First-principles data

Q: What does r2SCAN give for intermetallic Mg$_{4}$Pt$_{3}$Au in P4/mmm?
A: The V/N is 15.9 Å³/atom.

Q: What does r2SCAN+rVV10 give for the cesium manganese telluride CsMnTe$_{2}$ in C2/m?
A: The V/N is 34.4 Å³/atom.

Q: What does r2SCAN give for MnFeSb in F-43m?
A: The V/N is 18.1 Å³/atom.

Task: estimate the r2SCAN result for Gd3AgSnS7 in P63.
Answer: V/N 22.1 Å³/atom

Q: What does r2SCAN give for HfTiCr4 in F-43m?
A: The V/N is 13.9 Å³/atom.

Task: estimate the r2SCAN result for the rubidium gallium fluoride Rb$_{3}$GaF$_{6}$ in P$\bar{1}$.
Answer: V/N 18.1 Å³/atom

Task: estimate the r2SCAN+rVV10 result for Rb$_{2}$PoBr$_{6}$ in I4/m.
Answer: V/N 35.0 Å³/atom

Task: estimate the r2SCAN+U result for Rb3MoF7 in Cm.
Answer: V/N 18.3 Å³/atom

Task: estimate the r2SCAN+U result for the lead actinium iron oxide Pb$_{2}$AcFeO$_{6}$ in R3.
Answer: V/N 15.3 Å³/atom

Task: estimate the r2SCAN result for intermetallic LiSc$_{2}$MgHg$_{4}$ in R$\bar{3}$m.
Answer: V/N 20.0 Å³/atom

Task: estimate the r2SCAN result for intermetallic MgTiNiIr in F$\bar{4}$3m.
Answer: V/N 14.1 Å³/atom

Task: estimate the r2SCAN result for intermetallic Sr$_{2}$Pd$_{4}$ZnGa$_{3}$ in P$\bar{4}$m2.
Answer: V/N 19.9 Å³/atom

Task: estimate the r2SCAN result for the samarium osmium boride SmOs$_{2}$B$_{2}$ in Fddd.
Answer: V/N 14.8 Å³/atom

Task: estimate the r2SCAN result for MgCu3Al9 in C2/m.
Answer: V/N 15.4 Å³/atom

Task: estimate the r2SCAN result for Sr2AuZn7 in P-4m2.
Answer: V/N 20.3 Å³/atom

Task: estimate the r2SCAN+rVV10 result for Th3P4-type Th$_{3}$Sb$_{4}$.
Answer: V/N 29.9 Å³/atom
As measured, Th3Sb4 (I-43d) has a volume of 29.51 Å³/atom (diffraction).

Task: estimate the r2SCAN+rVV10 result for Fr$_{2}$KTaPo$_{4}$ in I$\bar{4}$2m.
Answer: V/N 47.4 Å³/atom

Q: What does r2SCAN give for intermetallic ScGaAl in Pnma?
A: The V/N is 18.0 Å³/atom.

Q: What does r2SCAN+U give for GdCrSO$_{6}$ in P$\bar{3}$1c?
A: The V/N is 11.0 Å³/atom.

Task: estimate the r2SCAN result for intermetallic YAu$_{6}$Zn$_{6}$ in P6/mmm.
Answer: V/N 16.7 Å³/atom

Q: What does r2SCAN give for CaRhIn in Pnma?
A: The V/N is 21.8 Å³/atom.

Task: estimate the r2SCAN+rVV10 result for C$_{14}$H$_{10}$Cl$_{2}$N$_{2}$ in P2$_{1}$/c.
Answer: V/N 10.6 Å³/atom

Task: estimate the r2SCAN result for intermetallic CaCu$_{5}$In$_{2}$ in Immm.
Answer: V/N 17.6 Å³/atom

Q: What does r2SCAN give for the iron rhodium oxide Fe$_{3}$RhO in Pm$\bar{3}$m?
A: The V/N is 11.7 Å³/atom.

Task: estimate the r2SCAN result for the praseodymium neodymium nitride PrNdN$_{2}$ in R$\bar{3}$m.
Answer: V/N 17.4 Å³/atom

Task: estimate the r2SCAN result for intermetallic TaZnGa$_{2}$ in I$\bar{4}$m2.
Answer: V/N 15.5 Å³/atom

Q: What does r2SCAN give for Sc$_{5}$Ge$_{2}$Bi$_{2}$ in Cmce?
A: The V/N is 22.8 Å³/atom.

Task: estimate the r2SCAN result for the strontium copper phosphide Sr$_{2}$Cu$_{3}$P$_{4}$ in Ibam.
Answer: V/N 18.3 Å³/atom

Q: What does r2SCAN give for Hf3Zr3CoGa2 in P-62m?
A: The V/N is 19.5 Å³/atom.

Q: What does r2SCAN+rVV10 give for C$_{18}$H$_{10}$F$_{6}$ in P$\bar{1}$?
A: The V/N is 9.8 Å³/atom.
Measurements on it find a volume of 10.45 Å³/atom (183 K, diffraction).

Task: estimate the r2SCAN result for intermetallic Ti$_{2}$RuPt$_{5}$ in Pbam.
Answer: V/N 14.8 Å³/atom

Q: What does r2SCAN give for intermetallic Li$_{2}$MgIr in P$\bar{4}$3m?
A: The V/N is 14.6 Å³/atom.